Computed values

At the r²SCAN level, Sr<sub>5</sub>In<sub>2</sub>Bi<sub>6</sub> [Pbam] shows a volume per atom of 36.2 A^3/atom.
According to r²SCAN, germanium(IV) sulfide (GeS<sub>2</sub>) [Fdd2] has a volume per atom of 26.8 A^3/atom. When it is measured, the volume is 24.82 Å³/atom (diffraction).
According to r²SCAN, LaAl [Cmcm] has a volume per atom of 26.6 A^3/atom.
According to r²SCAN, Nb<sub>5</sub>Ga<sub>3</sub> [I4/mcm] has a volume per atom of 16.8 A^3/atom. In the lab, it shows a volume of 16.78 Å³/atom (diffraction).
At the r²SCAN level, Ca<sub>9</sub>Bi<sub>3</sub>N<sub>2</sub> [P-3m1] shows a volume per atom of 25.9 A^3/atom.
At the r2SCAN+rVV10 level, BaSr<sub>3</sub>Bi<sub>2</sub>O [I4mm] shows a volume per atom of 32.7 A^3/atom.
At the r²SCAN level, BaCdOTe [P4/nmm] shows a volume per atom of 28.3 A^3/atom.
At the HSE06+D3 level, CuPt-type InGaP<sub>2</sub> shows a volume per atom of 22.2 A^3/atom.
At the r2SCAN+U level, barium cobalt arsenate (BaCo<sub>2</sub>(AsO<sub>4</sub>)<sub>2</sub>) [P-3] shows a volume per atom of 16.8 A^3/atom. Experimentally, BaCo2(AsO4)2 (R-3) has a volume of 13.08 Å³/atom (293 K, diffraction).
At the r2SCAN+rVV10 level, Ba2PrInSe5 [Cmc21] shows a volume per atom of 30.6 A^3/atom.
At the r²SCAN level, Nd6RuO12 [R-3] shows a volume per atom of 15.1 A^3/atom.
At the r2SCAN+rVV10 level, Ti<sub>5</sub>Bi [Cmmm] shows a volume per atom of 18.4 A^3/atom.
At the r²SCAN level, ScNiCu [Cmcm] shows a volume per atom of 14.5 A^3/atom.
According to r2SCAN+rVV10, CuBeGaSe<sub>3</sub> [Cm] has a volume per atom of 19.9 A^3/atom.
According to r2SCAN+rVV10, HgGa4As4Se [Imm2] has a volume per atom of 23.6 A^3/atom.
According to r²SCAN, V<sub>2</sub>SiO<sub>5</sub> [I4<sub>1</sub>/amd] has a volume per atom of 11.2 A^3/atom.
At the r²SCAN level, wurtz-stannite Cu<sub>2</sub>MgSiS<sub>4</sub> shows a volume per atom of 18.6 A^3/atom. Experiment gives it a volume of 18.83 Å³/atom (293 K, diffraction).
At the r2SCAN+rVV10 level, Li<sub>2</sub>MgF<sub>4</sub> [Pbam] shows a volume per atom of 9.6 A^3/atom.
At the r2SCAN+rVV10 level, Ba<sub>10</sub>Ge<sub>7</sub>O<sub>3</sub> [P-6m2] shows a volume per atom of 30.2 A^3/atom.
According to r2SCANh, BaCd2O3 [Imm2] has a volume per atom of 15.9 A^3/atom.
According to r²SCAN, GdPt3 [Pm-3m] has a volume per atom of 17.5 A^3/atom. Measurements on it find a volume of 17.12 Å³/atom (diffraction).
According to r²SCAN, Sr<sub>3</sub>PtZn<sub>3</sub> [Imm2] has a volume per atom of 27.9 A^3/atom.
According to r²SCAN, Ti<sub>2</sub>Mn [I4/mmm] has a volume per atom of 14.7 A^3/atom.
At the r²SCAN level, Sc6SiSe5 [C2/m] shows a volume per atom of 20.5 A^3/atom.
According to HSE, Li<sub>2</sub>Ti<sub>4</sub>O<sub>9</sub> [C2/m] has a volume per atom of 12.4 A^3/atom.
According to r2SCAN+rVV10, Pr<sub>4</sub>Pt<sub>3</sub>Te [P6<sub>3</sub>/mmc] has a volume per atom of 28.0 A^3/atom.
According to r²SCAN, Mg<sub>3</sub>ZnSe<sub>4</sub> [Pmn2<sub>1</sub>] has a volume per atom of 25.4 A^3/atom.
At the r²SCAN level, KMnTe<sub>2</sub> [I-4m2] shows a volume per atom of 33.7 A^3/atom.
According to HSE, thorium brannerite (ThTi<sub>2</sub>O<sub>6</sub>) has a volume per atom of 12.8 A^3/atom. In experiments on it, the volume is 12.84 Å³/atom (diffraction).
According to r²SCAN, Li<sub>2</sub>EuSiS<sub>4</sub> [I-42m] has a volume per atom of 20.0 A^3/atom.
According to r²SCAN, MgCo2O4 [Fd-3m] has a volume per atom of 9.4 A^3/atom.
At the r²SCAN level, IrIn<sub>5</sub> [Pmma] shows a volume per atom of 22.8 A^3/atom.